## gallium monoxide (GaO) [Immm]
GGA-PBEsol results
ΔEf: -1.59 eV/atom

## ZrSrSO6 [P312]
DD-r2SCANH results
theoretical direct band gap: 5.447 eV

## wurtzite InN [P63mc], +4.5% shear strain between [1-100] and [0001]
r2SCAN meta-GGA results
lowest optical phonon frequency at Γ (imaginary shown as negative): 86.82 cm-1

## LaYSbTe [R3m]
rev-vdW-DF2 results
electronic DOS in a window of about ±0.2 eV centered on the Fermi energy: 0.412 states/eV per atom
mean magnitude of the group velocity on the Fermi surface: 6.510 10⁵ m/s

## AlGaAsSb [P3m1]
PBEsol on HSE06 bands+SOC results
directionally averaged electron mobility at room temperature: 2191 cm²/Vs
μn (⊥ c, T = 300 K): 2459 cm²/Vs
electron mobility (∥ c, 300 K): 1654 cm²/Vs
mean electron mobility in the plane of strain at room temperature: 2459 cm²/Vs
μn (300 K, normal to strain plane): 1654 cm²/Vs
directionally averaged hole mobility at room temperature: 1319 cm²/Vs

## zinc tin phosphide (ZnSnP2) [R3m]
r2SCAN meta-GGA results
remark: doubtful: the gap is so narrow that the bands may be crossed or inverted
theoretical direct band gap: 0.113 eV
measured: ZnSnP2 (I-42d): band gap 1.66 eV

## Au2SnGeBr6 [R-3]
HSE06 hybrid DFT results
theoretical direct band gap: 1.869 eV

## Cd6SSe4Te [P3m1]
GGA-PBEsol results
ΔEf: -0.53 eV/atom

## BiFeB2O6 [R-3], on the lattice of YFeB2O6
r2SCAN+rVV10 results
maximum local spin moment: 4.091 Bohr magnetons

## beta-tungsten monoboride, +1% uniaxial strain along [001], other dimensions held
HSE06 hybrid DFT results
remark: without LO-TO splitting
highest optical phonon frequency at Γ: 644 cm-1

## Mo2WTa [Cmmm]
EAM (force field) results
compression modulus: 260 GPa

## SrBaCu2As2 [P-3m1]
HSE06 hybrid DFT results
remark: doubtful
theoretical direct band gap: 0.877 eV

## GaZnHfMg [Pmmm], +2.25% biaxial strain in the (010) plane, other dimensions held
r2SCAN+SOC results
theoretical bandgap: 0.00 eV

## ZnP [P-1]
GGA-PBEsol results
ΔEf: -0.13 eV/atom

## Zn3Al [R-3m], +3% biaxial strain in the (0001) plane, other dimensions held
PET-OMat-S (machine-learned potential) results
E_strain: 10.48 meV atom⁻¹
average in-plane normal stress (+ tensile, − compressive): 3.207 GPa

## Rh3YP [I4mm]
GGA-PBEsol results
compression modulus: 188 GPa

## wurtzite-stannite Cu2MgSiS4, -2.4% biaxial strain in the (010) plane
GGA-PBEsol results
atomic volume: 17.9 Å³/atom
measured: unstrained Cu2MgSiS4 (Pmn21): volume 18.83 Å³/atom (293 K, diffraction)

## In2Al3AsBi4 [R3m]
vdW-DF2 results
ΔEf: -0.10 eV/atom

## LaYTl2S4 [P2/m], +1.6% biaxial strain in the (001) plane
r2SCAN meta-GGA results
lowest optical phonon frequency at Γ (imaginary shown as negative): 30.11 cm-1
average ε∞: 6.319
long-wavelength refractive index n∞ averaged over polarisation directions: 2.514

## SnInAg10 [C2/m]
optB88-vdW results
remark: doubtful: it includes the strain energy of another functional's geometry
ΔEf: 0.00 eV/atom

## Y2Ge2O7 [P21/m]
r2SCAN meta-GGA results
atomic volume: 13.7 Å³/atom
measured: Y2Ge2O7 (P41212): volume 13.02 Å³/atom (diffraction)

## Zn3CdS2Se2 [Amm2]
DFT-LDA results
hole effective mass (harmonic mean over directions): 0.295 mₑ
Hill-averaged shear modulus GH: 27.51 GPa
Young's modulus E in the Hill approximation: 73.36 GPa
polycrystalline Poisson's ratio ν (Hill average): 0.333
polycrystalline longitudinal sound velocity: 4.627 km/s
polycrystalline shear wave velocity: 2.315 km/s

## ScCsS2O8 [P-3m1]
r2SCAN+D3(BJ)-ATM results
ΔEf: -2.26 eV/atom
measured: ScCsS2O8 (phase not stated): formation enthalpy -2592 kJ/mol, or -2.239 eV/atom

## Zn2CdCs2O4 [C2/m]
HSE06 hybrid DFT results
atomic volume: 17.8 Å³/atom

## CdBe2S2Se [Cmc21]
GGA-PBEsol results
ΔEf: -0.86 eV/atom

## AgYSeS [Cm]
HSE06 hybrid DFT results
theoretical bandgap: 2.75 eV

## Sn2TiSe6 [C2/m]
r2SCAN+rVV10 results
mean distance between the titanium site and the 6 closest atoms: 2.597 Å

## Bi4SeTe5 [R-3m]
DD-r2SCANH results
theoretical bandgap: 0.70 eV

## Ti2Hf2O [P4/mmm], +2% uniaxial strain along [110], other dimensions held
GGA-PBEsol results
remark: without LO-TO splitting
highest optical phonon frequency at Γ: 484 cm-1

## ZrNiCuSi2 [I-4m2], +2.4% uniaxial strain along [100]
r2SCAN meta-GGA results
lowest optical phonon frequency at Γ (imaginary shown as negative): 152.2 cm-1

## La2CuAl [Pmm2]
r2SCAN meta-GGA results
atomic volume: 25.0 Å³/atom

## ZnMg3Ge2O8 [Cm]
r2SCAN meta-GGA results
remark: doubtful: the cell and its end members may not have kept one structure
excess enthalpy over a mechanical mixture of Cmc21 Mg2GeO4 and Cmc21 Zn2GeO4: 0.329 meV atom⁻¹